DFT results

Q: What does r²SCAN give for Pb3CdSe4 in P4/mmm (biaxially strained by +2% in the (100) plane, cell otherwise fixed)?
A: The mean NN distance is 2.950 angstrom, the shortest Cd nearest-neighbour distance is 2.853 angstrom and the first-shell Cd bond distance (max.) is 3.078 angstrom.

Q: What does HSE06 give for Ca3ZnO in Pm-3m (+1% equibiaxial strain in (110))?
A: The density of states within about 0.2 eV of the Fermi energy is 0.440 states/eV per atom, the strain energy is 1.200 meV/atom and the mean biaxial stress (tension positive) is 0.930 GPa.

Task: estimate the MACE-MPA-0 (machine-learned potential) result for HgGa4P4Te in R3m.
Answer: Voigt–Reuss–Hill shear modulus 26.66 GPa, aggregate Young's modulus Y (VRH) 70.78 GPa, stiffness matrix element C11 104.0 GPa, stiffness matrix element C12 44.29 GPa, stiffness matrix element C13 46.70 GPa and stiffness matrix element C33 137.7 GPa

Q: What does HSE06+BSE give for InNbO4 in P2/c (+1% biaxial strain in the (001) plane)?
A: The Eb (lowest direct exciton) is 0.510 eV, the first bright exciton energy EX is 4.496 eV and the 589 nm refractive index with excitonic contributions included is 2.307.

Task: estimate the MS2 result for Hf3Si3N8 in R3 (+3% equibiaxial strain in (0001)).
Answer: strain energy 16.29 meV/atom and mean biaxial stress (tension positive) 7.147 GPa

Task: estimate the AM05 result for SrTe3 in P-421m (remark: without LO-TO splitting).
Answer: highest Γ-point phonon frequency 157 cm^-1

Q: What does PBEsol+DMFT give for YVNO in P4/mmm?
A: The largest persistent d-electron local moment in the paramagnet is 2.831 μ_B and the max. instantaneous d moment is 2.934 μ_B.

Q: What does r²SCAN give for Cd2Zn4S2TeSe3 in Cm (ε_[001] = +1%, uniaxial)?
A: The mean atomic volume is 25 Å³/atom.

Q: What does PBEsol give for Hf2ZrVN4 in Pmmm (at 6 GPa) (remark: doubtful: the run may have ended in a false, metastable or unconverged electronic or spin state)?
A: The net spin moment is 0.0 μB per atom.

Task: estimate the r²SCAN result for Ca2Cu3PdGe2P2 in C2.
Answer: average distance from the Cu site to its 4 nearest neighbors 2.420 angstrom

Task: estimate the PET-OMat-S (machine-learned potential) result for In2AlGa2P4As in Cm (ε_[100] = +1.2%, uniaxial).
Answer: strain energy 1.157 meV/atom and stress along the uniaxial loading direction (positive for tension) 1.298 GPa

Task: estimate the MACE-MPA-0+D3(BJ) (machine-learned potential) result for In8As7Sb in R3.
Answer: mean atomic volume 27 Å³/atom

Task: estimate the r²SCAN result for Ba3Sc2HfO9 in P-3m1.
Answer: mean atomic volume 15 Å³/atom

Task: estimate the r2SCAN+rVV10 result for WRuCu in I4mm.
Answer: formation energy per atom 0.2 eV atom⁻¹

Task: estimate the r²SCAN result for MgInSnSb in P4mm (ε_[001] = +1.5%, uniaxial).
Answer: mean atomic volume 26 Å³/atom

Task: estimate the PBEsol result for MnCo5Ga2 in I4/mmm.
Answer: density of states within about 0.2 eV of the Fermi energy 0.827 states/eV per atom, spin polarization near the Fermi level -39.26 %, largest on-site spin moment 2.827 μ_B, spin-orbit-induced magnetic anisotropy energy (positive for an easy axis) -0.027 meV/atom, MAE per unit volume (positive for easy-axis anisotropy) -0.384 MJ/m³ and M_orb for the most magnetic atomic species 0.013 μ_B

Q: What does HSE06 give for MgGa2SnN4 in Fmm2?
A: The median of the energy distribution of optical transitions is 8.364 eV.

Q: What does r2SCAN-L give for Mn5In2Al in I4/mmm?
A: The density of states within about 0.2 eV of the Fermi energy is 0.623 states/eV per atom, the spin polarization near the Fermi level is -22.61 % and the largest on-site spin moment is 2.588 μ_B.

Task: estimate the PBEsol result for PtNi in R-3m.
Answer: calculated band-gap energy 0.0 eV
As measured, Pt0.5Ni0.5 (alloy, disordered fcc, Fm-3m) has a band gap of 0 eV (a metal, no gap).

Task: estimate the HSE06 result for SrLi2Ni in Cmcm (fixed SrLi2Pd cell).
Answer: bulk modulus K 20 GPa

Q: What does vdW-DF give for ZnTiBr6 in Fm-3m?
A: The formation energy per atom is -1.1 eV atom⁻¹.

Q: What does HSE06 give for Ba3Fe2CuO8 in Pmmm (on the lattice of Sr3Fe2CuO8)?
A: The calculated band-gap energy is 0.0 eV.

Q: What does WC give for B2 TiRu in Pm-3m (-0.5% uniaxial strain along [111])?
A: The mean atomic volume is 14 Å³/atom.
As measured, unstrained TiRu (Pm-3m) has a volume of 14.47 Å³/atom (diffraction).

Task: estimate the r²SCAN result for HfWO4 in P4/nmm.
Answer: density of states within about 0.4 eV of the Fermi energy 0.685 states/eV per atom